Calculated properties

Task: estimate the r2SCAN+D4 result for tetragonal CdSiN2 (#122).
Answer: static dielectric constant 10.9

Task: estimate the DFT-PBEsol result for trigonal ScAl3Ga2N6 (#156).
Answer: static dielectric constant 10.3

Task: estimate the DFT (r2SCAN) result for orthorhombic CsLiHgTe2 (#67).
Answer: static dielectric constant 9.2

Task: estimate the DFT-PBEsol result for CsKRb2Mg4Bi4 (I4mm) (on the lattice of CsKRb2Mg4Sb4) (remark: doubtful).
Answer: static dielectric constant 13.7

Task: estimate the DFT (r2SCAN) result for monoclinic HfZr2S6 (#12).
Answer: static dielectric constant 33.8

Q: What does r2SCAN+D3(BJ)-ATM give for tetragonal CsMgH2F (#123)?
A: The static dielectric constant is 10.9.

Task: estimate the DFT-PBEsol result for monoclinic Na2ZnSnSeS3 (#8) (remark: doubtful).
Answer: static dielectric constant 7.8

Q: What does DFT (r2SCAN) give for monoclinic Ba3MoO6 (#12) (under biaxial strain of -0.75% in the (001) plane)?
A: The static dielectric constant is 34.0.

Task: estimate the DFT (r2SCAN) result for monoclinic Bi2ScO4F (#12).
Answer: static dielectric constant 52.5

Task: estimate the DFT (r2SCAN) result for orthorhombic Cd3STe2 (#44) (remark: doubtful).
Answer: static dielectric constant 10.6

Task: estimate the r2SCAN+D3(BJ)-ATM result for tetragonal ordered K0.5Rb0.5HI2 (#97).
Answer: static dielectric constant 8.9

Task: estimate the r2SCAN+D3(BJ) result for trigonal NaLiZrF6 (#149).
Answer: static dielectric constant 8.0

Task: estimate the DFT (r2SCAN) result for monoclinic Sc4N2O3 (#12).
Answer: static dielectric constant 20.9

Task: estimate the DFT (r2SCAN) result for Ga2STe2 (Cm).
Answer: static dielectric constant 11.1

Q: What does DFT-PBEsol give for Ag3NO3S (R3c)?
A: The static dielectric constant is 8.3.

Experiment gives YScO3 (amorphous) a static permittivity of 17 (film).
Q: What does DFT-PBEsol give for hexagonal YScO3 (#194)?
A: The static dielectric constant is 22.3.

In experiments on unstrained TiO2 (rutile, P42/mnm), the static permittivity is 85 (ceramic, 99.5% TiO2).
Q: What does DFT (r2SCAN) give for TiO2-II (#60) (uniaxial strain ε = +1.2% along [010])?
A: The static dielectric constant is 63.7.

Task: estimate the DFT-PBEsol result for KLuSe2 (P-3m1) (+2% biaxial strain in the (10-10) plane, other dimensions held).
Answer: static dielectric constant 13.7

Experimentally, unstrained CuAlO2 (R-3m) has a static permittivity of 9.3 (single crystal, in the basal plane, infrared reflectance and fringe fit).
Task: estimate the r2SCAN+D4 result for delafossite CuAlO2 (R-3m) (-0.8% uniaxial strain along [11-20]).
Answer: static dielectric constant 9.0

Task: estimate the DFT (r2SCAN) result for FrTl2NbS4 (I-42m) (-0.8% uniaxial strain along [110]).
Answer: static dielectric constant 16.0

When SrTiO3 (Pm-3m) is measured, the static permittivity is 300 (microwave).
Task: estimate the r2SCAN+D3(BJ)-ATM result for monoclinic SrTiO3 (#11).
Answer: static dielectric constant 9.9

Task: estimate the DFT-PBEsol result for tetragonal PbZn3S4 (#121).
Answer: static dielectric constant 11.0

Q: What does DFT (r2SCAN) give for trigonal SrPtTeO6 (#149) (under biaxial strain of -3% in the (0001) plane)?
A: The static dielectric constant is 8.4.

Task: estimate the DFT (r2SCAN) result for triclinic Na2TlBiI3Br3 (#1).
Answer: static dielectric constant 13.0

Task: estimate the DFT-PBEsol result for CsCdTlCl6 (P312) (+1.5% biaxial strain in the (0001) plane, other dimensions held).
Answer: static dielectric constant 7.5

Task: estimate the DFT (r2SCAN) result for rhombohedral Ca2BiSbO6 (#148).
Answer: static dielectric constant 23.0

Q: What does DFT-PBEsol give for tetragonal BeAg2TiSe4 (#82)?
A: The static dielectric constant is 13.7.

Q: What does DFT-PBEsol give for tetragonal Li2InBr3 (#115) (at 4 GPa)?
A: The static dielectric constant is 14.6.

Q: What does DFT-PBEsol give for trigonal BiGaSeO6 (#149) (lattice fixed to that of BiGaTeO6)?
A: The static dielectric constant is 59.7.

Q: What does r2SCAN+D3(BJ)-ATM give for triclinic CdAl2SeTe3 (#1)?
A: The static dielectric constant is 9.4.

Q: What does DFT-PBEsol give for rhombohedral Al2C3N6 (#167)?
A: The static dielectric constant is 8.9.

Task: estimate the DFT-PBEsol result for Zn2Ga2O5 (R3m) (remark: doubtful).
Answer: static dielectric constant 13.0